Simulation summary

## tetragonal In2YSi2 in I4/mmm
PBEsol results
c-axis resistivity–mean free path product: 5.824 10⁻¹⁶ Ω m²

## monoclinic Cu2Ga2STe3 in C2
r2SCAN results
average volume per atom: 24.9 A^3/atom

## orthorhombic Nb3Ir5 in Amm2
MS2 results
density of states within about 0.2 eV of the Fermi energy: 0.632 states/eV per atom

## tetragonal InP2O4Br in P4/mmm
PBEsol results
E_form: -1.03 eV per atom

## BaPdAlSi2 in I4mm
HSE06 results
average volume per atom: 20.6 A^3/atom

## monoclinic LuNbO4 in C2/m
r²SCAN+D3(BJ) results
theoretical band gap: 3.76 eV

## tetragonal AgHg2GaSe4 in I-42m
r2SCAN results
density: 6.837 g/cc
average nearest-neighbor distance: 2.517 Å
a-axis lattice constant: 6.093 Å
c-axis lattice parameter: 11.71 Å
mean distance between the mercury site and the 4 closest atoms: 2.675 Å

## orthorhombic MoWGe4 in Cmmm
r²SCAN+SOC results
density of states within about 0.2 eV of the Fermi energy: 0.185 states/eV per atom

## Cs2AgAs in Cmcm, +4.5% biaxial strain in the (001) plane
r2SCAN results
remark: without LO-TO splitting
maximum zone-center phonon frequency (no LO-TO splitting): 208 1/cm

## tetragonal Na2HgSiSe4 in I-42m
BLYP results
remark: without LO-TO splitting
maximum zone-center phonon frequency (no LO-TO splitting): 369 1/cm

## trigonal Pb2SiGe3 in P3m1
MS-PBEl results
average volume per atom: 28.5 A^3/atom

## monoclinic ZnMoO4 in P2/c
optB86b-vdW results
average volume per atom: 11.0 A^3/atom
lab value: ZnMoO4 (P-1): volume 14.27 Å³/atom (diffraction)

## hexagonal HfZrB4 in P6/mmm
mBEEF results
E_form: -1.02 eV per atom

## rhombohedral La2ScAlO6 in R-3
r²SCAN+rVV10 results
theoretical direct gap E_g,dir: 4.889 eV

## orthorhombic GeO2 in Pnma
PBEsol results
E_form: -1.70 eV per atom
lab value: GeO2 (phase not stated): formation enthalpy -580 kJ/mol (298 K)

## quaternary Heusler MnCoNiSn in F-43m, (001) biaxial strain, ε = -0.5%
PBEsol results
wavenumber of the lowest-lying optical phonon at the Brillouin zone centre (negative if imaginary): 177.4 1/cm